Q: What does PET-OMat-S (machine-learned potential) give for Sn3Si3CGe5 (space group P3m1, No. 156) (remark: without LO-TO splitting)?
A: The highest zone-center phonon frequency is 520 cm⁻¹.

Q: What does DFT-PBEsol give for In7P2As5 (space group R3m, No. 160)?
A: The formation energy is -0.19 eV per atom.

Task: estimate the CHGNet 0.3.0 (machine-learned potential) result for Si2CGe (space group P3m1, No. 156) (under uniaxial strain of +2.25% in the [1-100] direction).
Answer: volume 14.6 Å³ per atom

Experimentally, unstrained SrTaNO2 (tetragonal perovskite, I4/mcm) has a = 5.702, c = 8.054 Å.
Task: estimate the DFT-PBEsol result for perovskite SrTaNO2 (space group I4/mcm) (+1.5% biaxial strain in the (100) plane).
Answer: lattice constant c 8.324 Å, density 7.979 g/cm³, mean distance to the nearest neighbour 2.151 Å, shortest distance from O to its first shell of neighbours 2.019 Å, longest distance from O to its first shell of neighbours 2.028 Å and strain normal to the (100) plane -0.983 %

Q: What does HSE06@PBE give for an ultrathin sheet of HgSbSeS2?
A: The computed band gap is 1.87 eV.

Task: estimate the SevenNet-0 (machine-learned potential) result for Fe4BiP (space group P4mm).
Answer: volume 13.9 Å³ per atom

Q: What does vdW-DF-cx give for ScAlN2 (space group R-3m, No. 166) ((11-20) in-plane biaxial strain of +1%) (remark: without LO-TO splitting)?
A: The highest zone-center phonon frequency is 670 cm⁻¹.

Q: What does HSE06@PBE give for CsO (space group Immm, No. 71) (pressure: 2 GPa)?
A: The computed band gap is 3.40 eV.

Q: What does DFT-PBEsol give for AuCuSn2 (space group P-3m1)?
A: The volume is 20.3 Å³ per atom.

Q: What does DFT-r2SCAN give for Li3SbTe4 (space group P-43m, No. 215)?
A: The bulk modulus is 6 GPa.

Task: estimate the DFT-PBEsol result for PtNiSi (space group F-43m, No. 216) (biaxially strained by +3% in the (110) plane, cell otherwise fixed) (remark: doubtful).
Answer: energy relative to the unstrained cell 30.31 meV/atom

Q: What does DFT-PBEsol give for In2GaAl2P5 (space group Cm) (+2.25% biaxial strain in the (100) plane, other dimensions held)?
A: The hole mass (harmonic mean over directions) is 0.230 m_e, the energy relative to the unstrained cell is 12.28 meV/atom and the mean in-plane stress, positive in tension is 3.811 GPa.

Task: estimate the DFT-PBEsol result for RuIr (space group P-6m2) (-2% biaxial strain in the (0001) plane).
Answer: strain normal to the (0001) plane 1.127 %

Task: estimate the PET-OMat-S (machine-learned potential) result for RuGe (space group Pm-3m, No. 221).
Answer: formation energy -0.21 eV per atom

Task: estimate the rev-vdW-DF2 result for NiBr2 (space group P-3m1) (started as octahedral (1T)) (remark: doubtful: the cells may be in different spin or electronic states, so their differences needn't come from the stated change).
Answer: energy relative to the P42/mnm structure -75.89 meV/atom

Q: What does DFT-HSE06 give for an ultrathin sheet of Bi2Te2S?
A: The ionization potential is 5.93 eV.

Q: What does DFT-PBEsol give for Ga7P6As (space group Cm, No. 8)?
A: The density is 4.343 g/cm³, the mean distance to the nearest neighbour is 2.359 Å, the lattice constant a is 16.84 Å, the lattice constant b is 3.870 Å, the lattice constant c is 9.470 Å and the β of the conventional cell is 112.0 °.

Q: What does DFT (LDA) give for TiRuO4 (space group P-421m) (+0.5% biaxial strain in the (100) plane)?
A: The density of states within about 0.4 eV of the Fermi level is 0.483 states/eV per atom, the energy relative to the unstrained cell is 0.309 meV/atom and the mean in-plane stress, positive in tension is 0.887 GPa.

Task: estimate the DFT-PBEsol result for ScGaAl2N4 (space group Cm, No. 8) (under uniaxial strain of -4.5% in the [010] direction).
Answer: lattice constant a 11.87 Å, lattice constant b 3.076 Å, lattice constant c 5.652 Å, density 4.110 g/cm³, mean distance to the nearest neighbour 1.911 Å and shortest distance from Sc to its first shell of neighbours 2.002 Å

Task: estimate the DFT (LDA) result for MnBi2P2I2 (space group R-3m, No. 166).
Answer: volume 25.6 Å³ per atom

Task: estimate the r²SCAN+rVV10 result for SrGeO3 (space group R32, No. 155).
Answer: formation energy -2.21 eV per atom

Measurements on unstrained Y2CoGa8 (tetragonal Ho2CoGa8 type, P4/mmm) find a = 4.249, c = 11.053 Å (powder XRD).
Q: What does DFT-PBE give for Y2CoGa8 (space group P4/mmm, No. 123) (under uniaxial strain of -1% in the [001] direction)?
A: The lattice constant a is 4.256 Å, the lattice constant c is 11.04 Å, the density is 6.599 g/cm³, the mean distance to the nearest neighbour is 2.761 Å, the shortest distance from Ga to its first shell of neighbours is 2.485 Å and the longest distance from Ga to its first shell of neighbours is 3.024 Å.

In experiments on TiO2 (anatase, I41/amd), the hole mass is 0.8 m_e (298 K).
Task: estimate the MS2 result for fluorite TiO2.
Answer: hole mass (harmonic mean over directions) 0.566 m_e

Q: What does DFT-PBEsol give for Hf3SiO8 (space group C2/m)?
A: The hole mass (harmonic mean over directions) is 2.456 m_e.